{"formula": "YSn2", "sg": "Cmcm", "xc": "LDA", "density of electronic states g(E) within roughly 0.2 eV on either side of the Fermi level [states/eV per atom]": 0.455}
{"formula": "monoclinic Co2NiCu", "sg": "#11", "case": "+3% [100] uniaxial strain, lateral dimensions fixed", "xc": "PBEsol", "mean nearest-neighbor separation [Å]": 2.439, "min. Co–1NN distance [Å]": 2.421, "longest Co–X distance (X = first-shell neighbor) [Å]": 2.578}
{"formula": "orthorhombic OsS2", "sg": "#58", "xc": "r2SCAN", "cell volume per atom [A^3/atom]": 15.6, "experiment": "OsS2 (Pa-3): volume 14.79 Å³/atom (diffraction)"}
{"formula": "La2PdPtGe2N2", "sg": "P-4m2", "xc": "HSE06", "calculated VBM–CBM gap [eV]": 0.00}
{"formula": "InGa3Al4N8", "sg": "P3m1", "case": "at 6 GPa", "xc": "HSE06", "calculated VBM–CBM gap [eV]": 2.69}
{"formula": "monoclinic NbP2", "sg": "#12", "xc": "r2SCAN+rVV10", "cell volume per atom [A^3/atom]": 16.0}
{"formula": "Ba2Au2Zn", "sg": "C2/m", "case": "+1.6% biaxial strain in the (001) plane", "xc": "PET-OMAD-S (machine-learned potential)", "cell volume per atom [A^3/atom]": 29.6}
{"formula": "tetragonal Ni3Pt5Si4", "sg": "#121", "case": "I-42m configuration, 75% heteroatomic pairs", "xc": "LDA", "density of electronic states g(E) within roughly 0.4 eV on either side of the Fermi level [states/eV per atom]": 0.397}
{"formula": "trigonal HfPtS3Te", "sg": "#156", "xc": "HSE06", "calculated minimum direct energy gap [eV]": 1.637}
{"formula": "tetragonal FeRh2In3", "sg": "#123", "xc": "PBEsol", "remark": "not the ground state", "density of electronic states g(E) within roughly 0.2 eV on either side of the Fermi level [states/eV per atom]": 0.797, "spin polarization around the Fermi energy [%]": -48.15, "VRH shear modulus G [GPa]": 49.81, "VRH Young's modulus [GPa]": 133.5, "stiffness matrix element C11 [GPa]": 184.8, "stiffness matrix element C12 [GPa]": 135.1}
{"formula": "tetragonal YVSe4", "sg": "#88", "xc": "PBEsol", "cell volume per atom [A^3/atom]": 24.2}
{"formula": "trigonal BaIrSiO6", "sg": "#149", "case": "in the BaIrGeO6 lattice", "xc": "optB88-vdW", "magnetic moment per atom [Bohr magnetons per atom]": 0.12}